Simulation summary

* B3 zinc oxide, +2% biaxial strain parallel to (001), zero out-of-plane strain: DFT-PBE conduction-band effective mass 0.12 m0; vs observed: unstrained ZnO (P63mc): electron mass = 0.28 m_e (density-of-states)
* KMgAs (space group P4/nmm): DFT (LDA) conduction-band effective mass 0.14 m0
* ordered ZnS0.5Te0.5 (space group P-4m2), (001) plane strained biaxially by +1.5%: DFT-PBEsol compression modulus 59 GPa
* B2 CoAl (space group Pm-3m), at 3 GPa: DFT-PBEsol elastic stiffness c44 161.4 GPa, Poisson's ratio (Hill) 0.249, speed of sound (longitudinal, polycrystalline) 7.620 km/s, speed of sound (shear waves, polycrystal) 4.405 km/s, θD^el 653.3 K; vs observed: CoAl (Pm-3m) at ambient pressure: Debye temperature = 630 K (calorimetric, adiabatic low-temperature calorimetry)
* half-Heusler ScNiSb, P = 7.5 GPa: DFT-PBEsol (remark: without LO-TO splitting) ω_max(Γ) 274 cm^-1
* ordered Mg0.5Zn0.5O (space group P-6m2), (0001) plane strained biaxially by -2%: DFT-PBEsol length of lattice vector a 3.402 Å, c 4.365 Å, density ρ 4.618 g/cm^3, average nearest-neighbor distance 1.964 Å, smallest first-neighbour distance of magnesium 1.964 Å, longest Mg–X distance (X = first-shell neighbor) 2.182 Å
* boron nitride (space group P-6m2), (0001) plane strained biaxially by -3%: DFT (LDA) V/N 7.9 A^3/atom; vs observed: unstrained BN (F-43m): volume = 5.91 Å³/atom (diffraction)
* rock-salt YS (space group Fm-3m): DFT-PBEsol highest phonon frequency at q = 0 for the cell used in the calculation 300.7 cm^-1, Poisson's ratio (Hill) 0.303, speed of sound (longitudinal, polycrystalline) 5.819 km/s, speed of sound (shear waves, polycrystal) 3.094 km/s, θD^el 377.2 K; vs observed: Poisson's ratio = 0.284 (NaCl type, polycrystal), longitudinal speed of sound = 5.794 km/s (single crystal, isotropic average of ultrasonic single-crystal elastic constants), transverse speed of sound = 3.181 km/s (single crystal, isotropic average of ultrasonic single-crystal elastic constants), Debye temperature = 358 K (single crystal, calorimetric, low-temperature specific heat)
* NiTe (space group P63/mmc), on the lattice of PdTe: DFT-PBEsol (remark: doubtful) N(E) within ~0.2 eV of EF 0.702 states/eV per atom, basal-plane Drude plasma energy ħω_p 5.001 eV
* CsAu3Te2 (space group P-3m1): SCAN V/N 35.0 A^3/atom
* lanthanum hexaboride (space group Pm-3m), uniaxial [001] strain of +2%: DFT-PBEsol N(E) within ~0.2 eV of EF 0.134 states/eV per atom, strain energy 5.820 meV atom⁻¹, uniaxial normal stress (compression negative) 9.177 GPa
* cadmium telluride: bond-order (force field) V/N 34.1 A^3/atom; vs observed: volume = 34.01 Å³/atom (diffraction)
* beryllium oxide (space group P42/mnm): DFT-r2SCAN theoretical lowest direct bandgap 8.078 eV; vs observed: BeO (wurtzite, P63mc): band gap = 10.6 eV
* KScO2 (space group R-3m): BLYP elastic stiffness c33 187.2 GPa, elastic stiffness c44 45.66 GPa, Poisson's ratio (Hill) 0.233, speed of sound (longitudinal, polycrystalline) 7.340 km/s, speed of sound (shear waves, polycrystal) 4.329 km/s, θD^el 586.5 K
* GaAl2N3 (space group I-4m2): DFT-PBEsol softest optical mode frequency at q = 0 (negative if unstable) 210.6 cm^-1, orientation-averaged phonon thermal conductivity at 300 K 117.0 W m⁻¹ K⁻¹, lattice thermal conductivity κ⊥ (normal to c) at 300 K 138.3 W m⁻¹ K⁻¹, isotopically pure lattice thermal conductivity κ_pure at 300 K, averaged over x, y and z 122.4 W m⁻¹ K⁻¹
* TaWAl6 (space group Cmmm): DFT-PBEsol N(E) within ~0.2 eV of EF 0.358 states/eV per atom, Hill shear modulus 98.07 GPa, VRH-averaged elastic modulus E 240.4 GPa, Poisson's ratio (Hill) 0.226, speed of sound (longitudinal, polycrystalline) 6.206 km/s, speed of sound (shear waves, polycrystal) 3.694 km/s
* HfTaCN (space group P4/mmm): DFT-r2SCAN E_f -1.27 eV per atom
* KTaO3 (space group Pm-3m), at 15 GPa: DFT-PBEsol conduction-band effective mass 0.37 m0; vs observed: KTaO3 (perovskite, Pm-3m) at ambient pressure: electron mass = 0.8 m_e (density-of-states, Seebeck coefficient)
* CaMg2Sb2 (space group P-3m1): PBEsol+D3(BJ) V/N 26.5 A^3/atom; vs observed: volume = 28.51 Å³/atom (diffraction)
* aluminum, (111) plane strained biaxially by -0.8%: DFT-PBEsol ρ(300 K) 2.3 micro-ohm cm; vs observed: unstrained Al (Fm-3m): resistivity = 2.65 μΩ cm (293 K)
* aluminum nitride, (0001) plane strained biaxially by +2%: DFT-PBEsol elastic stiffness c13 100.9 GPa, elastic stiffness c33 298.4 GPa, elastic stiffness c44 117.7 GPa, strain energy 11.15 meV atom⁻¹, mean in-plane normal stress in the tension-positive convention 8.325 GPa, Poisson's ratio (Hill) 0.234; vs observed: unstrained AlN (P63mc): C13 = 98.9 GPa (single crystal, 300 K), Poisson's ratio = 0.24 (ceramic); unstrained AlN (hexagonal, P63mc): C33 = 395 GPa (single crystal, 298 K); unstrained AlN (wurtzite, P63mc): C44 = 120 GPa (300 K)
* ordered Cs0.75Na0.25I (space group Pm-3m): DFT-PBEsol conduction-band effective mass 0.39 m0
* Al2Sn (space group Fm-3m): DFT-PBEsol softest optical mode frequency at q = 0 (negative if unstable) 174.1 cm^-1
* HfWMoC3 (space group P3m1): DFT-PBEsol density ρ 12.70 g/cm^3, average nearest-neighbor distance 2.189 Å, length of lattice vector a 3.118 Å, c 7.678 Å, average distance from the Mo site to its 6 nearest neighbors 2.190 Å